Simulation summary

Within r2SCAN+D4, α-copper indium selenide (remark: without LO-TO splitting) is found to have a highest-frequency Γ mode without LO–TO splitting of 215 cm^-1. Measurements on it find a highest zone-centre phonon of 212 cm⁻¹ (unpolarised far-infrared reflectivity).
PtCuAl₂ in P-3m1 was studied in PBEsol (remark: without LO-TO splitting), where its highest-frequency Γ mode without LO–TO splitting equals 275 cm^-1.
Within PET-OMAD-S (machine-learned potential), ScTaB₄ in Pmmm (remark: without LO-TO splitting) is found to have a highest-frequency Γ mode without LO–TO splitting of 818 cm^-1.
Within rev-vdW-DF2, 1T-titanium(IV) telluride (-0.8% (0001) biaxial strain) (remark: without LO-TO splitting) is found to have a highest-frequency Γ mode without LO–TO splitting of 271 cm^-1.
Within r2SCAN, Pb₃S₂Se in P-3m1 ([0001] axis strained uniaxially by +1.5%) (remark: without LO-TO splitting) is found to have a highest-frequency Γ mode without LO–TO splitting of 231 cm^-1.
Within SevenNet-l3i5 (machine-learned potential), Hf₂ZrTiS₈ in P-42m (remark: without LO-TO splitting) is found to have a highest-frequency Γ mode without LO–TO splitting of 366 cm^-1.
Within SevenNet-l3i5+D3(BJ) (machine-learned potential), Be₂InN₂Cl in P-6m2 (remark: without LO-TO splitting) is found to have a highest-frequency Γ mode without LO–TO splitting of 726 cm^-1.
Within PBEsol, niobium monoarsenide in I4₁md (remark: without LO-TO splitting) is found to have a highest-frequency Γ mode without LO–TO splitting of 271 cm^-1. Measurements on it find a highest zone-centre phonon of 275 cm⁻¹ (body-centred tetragonal, non-centrosymmetric (C4v), single crystal, 300 K, Raman spectroscopy).
RuTiCN in P63mc was studied in MACE-MPA-0 (machine-learned potential) (remark: without LO-TO splitting), where its highest-frequency Γ mode without LO–TO splitting equals 460 cm^-1.
Within Stillinger-Weber (force field), wurtzite cadmium(II) selenide in P6₃mc (remark: without LO-TO splitting) is found to have a highest-frequency Γ mode without LO–TO splitting of 260 cm^-1.
Within EAM (force field), CoPtNi₂ in R3m (remark: without LO-TO splitting) is found to have a highest-frequency Γ mode without LO–TO splitting of 299 cm^-1.
Within MACE-MPA-0 (machine-learned potential), Pb3ZrTi2O9 in P4/mmm (remark: without LO-TO splitting) is found to have a highest-frequency Γ mode without LO–TO splitting of 767 cm^-1.
GaP in F-43m (on the lattice of GaAs) was studied in GFN1-xTB (tight binding) (remark: without LO-TO splitting), where its highest-frequency Γ mode without LO–TO splitting equals 266 cm^-1. Experiment gives unstrained GaP (zinc blende, F-43m) a highest zone-centre phonon of 367.3 cm⁻¹ (300 K, Raman scattering).
Within Stillinger-Weber (force field), CdZnSe₂ in R3m (remark: without LO-TO splitting) is found to have a highest-frequency Γ mode without LO–TO splitting of 318 cm^-1.
tungsten mononitride in P6₃/mmc was studied in PET-OMat-S (machine-learned potential) (remark: without LO-TO splitting), where its highest-frequency Γ mode without LO–TO splitting equals 547 cm^-1.
A nanosheet of Sb₂Se₂Te (isotropic in-plane strain of +1.5%) was studied in MACE-MPA-0 (machine-learned potential) (remark: without LO-TO splitting), where its highest-frequency Γ mode without LO–TO splitting equals 194 cm^-1.